DFT results

[PBE] In2PAs [No. 156]: cell volume per atom = 28.0 A^3/atom
[PBEsol] Co4AlGe3 [No. 146]: cell volume per atom = 11.8 A^3/atom
[PBEsol+D3(BJ)] LiBeAs [P4/nmm]: cell volume per atom = 13.5 A^3/atom [experiment: volume = 14.57 Å³/atom (diffraction)]
[PBEsol] Ti3MoAl8 [Amm2], -1.5% uniaxial strain along [100]: cell volume per atom = 15.3 A^3/atom